Simulation summary

According to LDA, WZ AlAs (biaxial ε∥ = +3%, (0001) plane) has a lattice constant a of 4.101 Å, a lattice constant c of 6.456 Å, a density of 3.599 g/cm³, a mean distance to the nearest neighbour of 2.459 Å, a shortest distance from As to its first shell of neighbours of 2.459 Å and a longest distance from As to its first shell of neighbours of 2.490 Å. In experiments on unstrained AlAs (phase not stated), the density is 3760 kg/m³ (4 K).

At the PBE level, Tm2FeGe3 (space group Pnma) shows a lattice constant a of 6.154 Å, a lattice constant b of 4.311 Å and a lattice constant c of 17.08 Å.

According to r2SCAN, NbW2Mo3 (space group C2/m) has a lattice constant a of 9.522 Å, a lattice constant b of 4.512 Å, a lattice constant c of 5.500 Å, a density of 12.86 g/cm³, a mean distance to the nearest neighbour of 2.744 Å and a β of the conventional cell of 125.1 °.

According to PBE, Hf2Ti2CN3 (space group R-3m) (uniaxial strain ∥ [0001]: +3%) has a lattice constant a of 3.128 Å, a lattice constant c of 31.35 Å, a density of 9.500 g/cm³, a mean distance to the nearest neighbour of 2.214 Å, a shortest distance from Ti to its first shell of neighbours of 2.162 Å and a longest distance from Ti to its first shell of neighbours of 2.216 Å.

At the r2SCAN level, InPbSi (space group P63/mmc) shows a lattice constant a of 5.182 Å, a lattice constant c of 6.357 Å, a density of 7.865 g/cm³ and a mean distance to the nearest neighbour of 3.054 Å.

At the PBEsol level, Si2CN4 (space group Aea2) (biaxial ε∥ = -1.2%, (001) plane) shows a lattice constant a of 5.437 Å, a lattice constant b of 13.81 Å, a lattice constant c of 4.885 Å, a density of 2.249 g/cm³, a mean distance to the nearest neighbour of 1.490 Å and a shortest distance from Si to its first shell of neighbours of 1.681 Å. Measurements on Si2CN4 (Aea2) find a = 5.44, b = 13.58, c = 4.81 Å (powder, diffraction, on the paper's own axes).

At the PBEsol level, Ga3Sb2As (space group P3m1) (biaxial ε∥ = -0.75%, (0001) plane) shows a lattice constant a of 4.196 Å, a lattice constant c of 10.39 Å, a density of 5.528 g/cm³, a mean distance to the nearest neighbour of 2.545 Å, a shortest distance from As to its first shell of neighbours of 2.465 Å and a longest distance from As to its first shell of neighbours of 2.536 Å.

At the PBE level, tetragonal perovskite BaTiO3 (biaxial ε∥ = -1%, (001) plane) shows a lattice constant a of 3.951 Å, a lattice constant c of 4.305 Å, a density of 5.761 g/cm³, a mean distance to the nearest neighbour of 2.079 Å, a shortest distance from Ba to its first shell of neighbours of 2.805 Å and a longest distance from Ba to its first shell of neighbours of 3.043 Å. In experiments on unstrained BaTiO3 (P4mm), the density is 6.017 g/cm³. In experiments on unstrained BaTiO3 (tetragonal, P4mm), a = 3.98, c = 4.018 Å.

According to PBE, InAlPAs (space group Pmm2) (at 1.5 gigapascals) has a lattice constant a of 4.077 Å, a lattice constant b of 4.107 Å, a lattice constant c of 5.801 Å, a density of 4.234 g/cm³, a mean distance to the nearest neighbour of 2.457 Å and a shortest distance from In to its first shell of neighbours of 2.558 Å.

According to PBE, SrSnN2 (space group P4/nmm) has a lattice constant a of 4.017 Å, a lattice constant c of 8.491 Å, a density of 5.679 g/cm³ and a mean distance to the nearest neighbour of 2.192 Å.

According to PBE, Fe7Pd intermetallic (space group Cmmm) has a lattice constant a of 2.906 Å, a lattice constant b of 4.163 Å, a lattice constant c of 16.23 Å, a density of 8.410 g/cm³, a mean distance to the nearest neighbour of 2.460 Å and a shortest distance from Pd to its first shell of neighbours of 2.539 Å.

At the PBEsol level, Ti7V intermetallic (space group P-6m2) (biaxial ε∥ = +1%, (0001) plane) shows a lattice constant a of 2.903 Å, a lattice constant c of 18.00 Å, a density of 4.879 g/cm³, a mean distance to the nearest neighbour of 2.783 Å, a shortest distance from V to its first shell of neighbours of 2.696 Å and a longest distance from V to its first shell of neighbours of 2.903 Å.

According to r2SCAN, ScAlN2 (space group R-3m) (R-3m order with 25% unlike pairs) has a lattice constant a of 3.032 Å, a lattice constant c of 29.69 Å, a density of 4.213 g/cm³ and a mean distance to the nearest neighbour of 2.127 Å.

According to r2SCAN, WMo5 intermetallic (space group C2/m) has a lattice constant a of 9.467 Å, a lattice constant b of 4.469 Å, a lattice constant c of 5.467 Å, a density of 11.67 g/cm³, a mean distance to the nearest neighbour of 2.732 Å and a β of the conventional cell of 125.2 °.

According to LDA, the lead cadmium selenide PbCd3Se4 (space group Cm) (biaxial ε∥ = -2.4%, (100) plane) has a lattice constant a of 15.18 Å, a lattice constant b of 4.232 Å, a lattice constant c of 6.813 Å, a density of 6.725 g/cm³, a mean distance to the nearest neighbour of 2.614 Å and a shortest distance from Cd to its first shell of neighbours of 2.543 Å.

According to rev-vdW-DF2, Cu3Fe3SSe5 (space group P3m1) (biaxial ε∥ = +3%, (0001) plane) has a lattice constant a of 3.941 Å, a lattice constant c of 17.69 Å, a density of 5.481 g/cm³, a mean distance to the nearest neighbour of 2.358 Å, a shortest distance from Se to its first shell of neighbours of 2.366 Å and a longest distance from Se to its first shell of neighbours of 2.544 Å.